First-principles data

Calculations on orthorhombic Y<sub>2</sub>Ni<sub>8</sub>GaAl [Cmmm] with PBEsol yield a lattice constant a of 4.931 Å, a lattice constant b of 8.353 Å, a lattice constant c of 7.931 Å, a density of 7.565 g/cm³, a mean distance to the nearest neighbour of 2.481 Å and a shortest distance from Al to its first shell of neighbours of 2.425 Å.

With PBEsol, we obtain for trigonal BaK<sub>2</sub>S<sub>2</sub> [P-3m1] (+1% uniaxial strain along [11-20]) a lattice constant a of 4.810 Å, a lattice constant c of 7.881 Å, a density of 2.923 g/cm³, a mean distance to the nearest neighbour of 3.074 Å, a shortest distance from S to its first shell of neighbours of 3.032 Å and a longest distance from S to its first shell of neighbours of 3.305 Å.

Calculations on hexagonal Zr<sub>3</sub>Al<sub>3</sub>C<sub>5</sub> [P6<sub>3</sub>/mmc] (at 4.5 GPa) with r2SCAN yield a lattice constant a of 3.326 Å, a lattice constant c of 27.41 Å, a density of 5.243 g/cm³, a mean distance to the nearest neighbour of 2.128 Å, a shortest distance from Zr to its first shell of neighbours of 2.291 Å and a longest distance from Zr to its first shell of neighbours of 2.475 Å. As measured, Zr3Al3C5 (P63/mmc) at ambient pressure has a = 3.347, c = 27.642 Å (powder, X-ray diffraction) and a density of 5.02 g/cm³ (ceramic).

With PBEsol, we obtain for monoclinic PdNiGe<sub>2</sub> [P2<sub>1</sub>/m] (+2% biaxial strain in the (001) plane) a lattice constant a of 5.671 Å, a lattice constant b of 3.556 Å, a lattice constant c of 5.844 Å, a density of 8.748 g/cm³, a mean distance to the nearest neighbour of 2.400 Å and a shortest distance from Ni to its first shell of neighbours of 2.335 Å.

Calculations on tetragonal LaCu<sub>2</sub>Sn<sub>2</sub> [P4/nmm] (+4.5% uniaxial strain along [001]) with r2SCAN yield a lattice constant a of 4.427 Å, a lattice constant c of 11.12 Å, a density of 7.670 g/cm³, a mean distance to the nearest neighbour of 2.782 Å, a shortest distance from La to its first shell of neighbours of 3.375 Å and a longest distance from La to its first shell of neighbours of 3.643 Å. Measurements on unstrained LaCu2Sn2 (CaBe2Ge2 type, P4/nmm) find a = 4.485, c = 10.523 Å.

With PBEsol, we obtain for cubic Zr<sub>4</sub>Ru<sub>2</sub>N [Fd-3m] (at 8 GPa) a lattice constant a of 12.11 Å, a density of 8.701 g/cm³, a mean distance to the nearest neighbour of 2.424 Å, a shortest distance from Ru to its first shell of neighbours of 2.646 Å, a longest distance from Ru to its first shell of neighbours of 3.143 Å and a change in volume of -3.779 %. Experimentally, Zr4Ru2N (eta (filled Ti2Ni type), Fd-3m) at ambient pressure has a = 12.3 Å.

With r2SCAN, we obtain for tetragonal Ba<sub>2</sub>TiSnO<sub>6</sub> [P4/mmm] a lattice constant a of 5.744 Å, a lattice constant c of 4.079 Å, a density of 6.630 g/cm³, a mean distance to the nearest neighbour of 2.176 Å, a shortest distance from Ba to its first shell of neighbours of 2.872 Å and a longest distance from Ba to its first shell of neighbours of 2.878 Å.

With PBEsol, we obtain for MgZnO2 [Pm] a lattice constant a of 5.633 Å, a lattice constant b of 3.268 Å, a lattice constant c of 10.31 Å, a density of 4.260 g/cm³, a mean distance to the nearest neighbour of 1.969 Å and a β of the conventional cell of 90.01 °.

Calculations on WZ indium monoarsenide with PBEsol yield a lattice constant a of 4.288 Å, a lattice constant c of 7.048 Å, a density of 5.615 g/cm³, a mean distance to the nearest neighbour of 2.630 Å, a shortest distance from In to its first shell of neighbours of 2.630 Å and a longest distance from In to its first shell of neighbours of 2.638 Å. In experiments on it, a = 4.274 Å (wurtzite). In experiments on InAs (cubic, F-43m), the density is 5.667 g/cm³ (300 K).

With r²SCAN+D3(BJ), we obtain for beta-mercury(I) molybdate (+0.8% uniaxial strain along [001]) a lattice constant a of 5.148 Å, a lattice constant b of 8.950 Å, a lattice constant c of 10.92 Å, a density of 7.549 g/cm³, a mean distance to the nearest neighbour of 1.891 Å and a shortest distance from Hg to its first shell of neighbours of 2.174 Å. When Hg2MoO4 (P21/c) is measured, a = 5.113, b = 9.018, c = 10.86 Å (diffraction, on the paper's own axes).

With PBEsol, we obtain for monoclinic Li<sub>4</sub>ScNbN<sub>4</sub> [P2/m] (-1% uniaxial strain along [100]) a lattice constant a of 5.333 Å, a lattice constant b of 3.173 Å, a lattice constant c of 5.503 Å, a density of 3.953 g/cm³, a mean distance to the nearest neighbour of 2.027 Å and a shortest distance from N to its first shell of neighbours of 1.967 Å.

With PBE+D3(BJ), we obtain for beta-gallium monoselenide a lattice constant a of 3.770 Å, a lattice constant c of 15.94 Å, a density of 5.033 g/cm³, a mean distance to the nearest neighbour of 2.460 Å, a shortest distance from Se to its first shell of neighbours of 2.476 Å and a longest distance from Se to its first shell of neighbours of 2.476 Å. Experimentally, GaSe (P63/mmc) has a = 3.755 Å (β (GaS type), β assignment uncertain) and a density of 5.03 g/cm³ (hexagonal).

With r2SCAN, we obtain for orthorhombic Si<sub>4</sub>C<sub>3</sub>Ge [Amm2] (+0.8% uniaxial strain along [010]) a lattice constant a of 3.203 Å, a lattice constant b of 6.715 Å, a lattice constant c of 9.419 Å, a density of 3.624 g/cm³, a mean distance to the nearest neighbour of 1.960 Å and a shortest distance from Ge to its first shell of neighbours of 2.222 Å.

Calculations on orthorhombic NiCu<sub>7</sub> [Cmmm] (at 8 GPa) with PBE yield a lattice constant a of 5.056 Å, a lattice constant b of 7.082 Å, a lattice constant c of 5.056 Å, a density of 9.237 g/cm³, a mean distance to the nearest neighbour of 2.513 Å and a shortest distance from Ni to its first shell of neighbours of 2.511 Å.

With PBE, we obtain for Ba2Ti2Se3Te3 [P-6m2] (at 2 GPa) a lattice constant a of 7.274 Å, a lattice constant c of 6.156 Å, a density of 5.829 g/cm³, a mean distance to the nearest neighbour of 2.835 Å and a mean distance from the Ti site to its 8 nearest neighbours of 2.764 Å.

With PBEsol, we obtain for trigonal lanthanum lutetium oxide (LaLuO<sub>3</sub>) [P3m1] a lattice constant a of 3.748 Å, a lattice constant c of 5.873 Å, a density of 8.412 g/cm³, a mean distance to the nearest neighbour of 2.270 Å, a shortest distance from La to its first shell of neighbours of 2.324 Å and a longest distance from La to its first shell of neighbours of 2.619 Å.